Computed values

Crystal; Symmetry; Case; Theory; Remark; Result; experiment
CHfNZr; #156; +2.4% uniaxial strain along [1-100]; r2SCAN; -; "a 3.258 Å; c-axis lattice parameter 5.515 Å; density 9.839 g/cm³; mean distance to the closest neighbouring atom 2.292 Å; shortest bond length from C to its first coordination sphere 2.286 Å; longest C bond length in the first coordination shell 2.338 Å"; -
Co2Cu2Pt; #160; -; PET-OMat-S (machine-learned potential); without LO-TO splitting; maximum zone-center phonon frequency (no LO-TO splitting) 261 cm⁻¹; -
C2NbSi; #156; -; PBE; doubtful: it includes the strain energy of another functional's geometry; enthalpy of formation 0.01 eV atom⁻¹; -
ordered Si0.5Sn0.5; #8; -; PBEsol; -; electronic DOS in a window of about ±0.2 eV centered on the Fermi energy 0.061 states/eV per atom; -
Ge3N4; P31c; -; PET-OMAD-S (machine-learned potential); -; mean atomic volume 12.4 A^3/atom; -
cubic Cs3Sb; -; +1.2% uniaxial strain along [110]; PET-OMAD-S (machine-learned potential); -; mean atomic volume 45.8 A^3/atom; -
ordered W0.5Mo0.5N; #164; +2% biaxial strain in the (10-10) plane; MACE-MPA-0 (machine-learned potential); -; "E_strain 19.90 meV/atom; avg. in-plane stress (+ = tension) 15.50 GPa"; -
MgCo3O4; P2/m; -; PBEsol; -; enthalpy of formation -1.17 eV atom⁻¹; -
I2SSb2Se; #11; -; PBE+D3(BJ); -; computed band gap 1.36 eV; -
NaO6ScZr2; #225; -; PBE; -; mean atomic volume 13.9 A^3/atom; -
O5SbTa; #6; -1.6% biaxial strain in the (100) plane; PBE; -; mh* (harmonic average over directions) 1.866 m₀; -
MgMnTe2; #8; +2.25% uniaxial strain along [001]; PBEsol; -; "a 7.607 Å; unit cell dimension b 4.460 Å; c-axis lattice parameter 7.451 Å; density 4.394 g/cm³; mean distance to the closest neighbouring atom 2.705 Å; shortest bond length from Te to its first coordination sphere 2.680 Å"; -
Ga5AlP6; C222; +2.4% biaxial strain in the (001) plane, other dimensions held; r2SCAN; without LO-TO splitting; maximum zone-center phonon frequency (no LO-TO splitting) 422 cm⁻¹; -
BrHfPPb; -; sheet; LDA; -; electronic DOS in a window of about ±0.2 eV centered on the Fermi energy 0.399 states/eV per atom; -
AgBiISb; #160; -; MACE-MPA-0+D3(BJ) (machine-learned potential); -; lowest optical-branch frequency at the BZ center (negative for an imaginary mode) 31.59 cm⁻¹; -
Cu2O; #224; -; PBE+U; -; effective mass of electrons 0.66 m₀; electron mass 1 m_e (cuprite, single crystal, 1.2 K, magneto-absorption up to 32 T with exciton level fit)